DFT results

crystal, space group, case, functional, remark, result, measured
vacancy-ordered double perovskite Cs2TeCl6, -, -1% uniaxial deformation along [110], PET-MAD-S 1.6 (machine-learned potential), -, volume 32 Å³ per atom, unstrained Cs2TeCl6 (Fm-3m): volume 31.65 Å³/atom (diffraction)
antifluorite K2O, -, -, vdW-DF2, doubtful, hole mass (harmonic mean over directions) 4.118 m_e, -
TiHfSrBaO6, No. 47, -, HSE, -, calculated smallest direct gap 3.857 eV, -
CsKCl2, R-3m, "+1% biaxial strain in the (0001) plane, other dimensions held", MS2, -, "energy relative to the unstrained cell 0.271 meV/atom; mean in-plane stress, positive in tension 0.335 GPa", -
Fe7MnBi4O18, No. 1, -, r²SCAN, -, net magnetic moment 0.0 μB per atom, -
TaAlBa2O6, No. 225, -, GGA-PBEsol, without LO-TO splitting, highest zone-center phonon frequency 780 cm⁻¹, -
Nb2CSi, No. 59, under 6 GPa, r²SCAN, -, density of states within about 0.2 eV of the Fermi level 0.536 states/eV per atom, -
Ga2O3, No. 160, -, BLYP, doubtful: it includes the strain energy of another functional's geometry, formation energy -1.8 eV per atom, "Ga2O3 (monoclinic, C2/m): formation enthalpy -1089.1 kJ/mol (298 K)"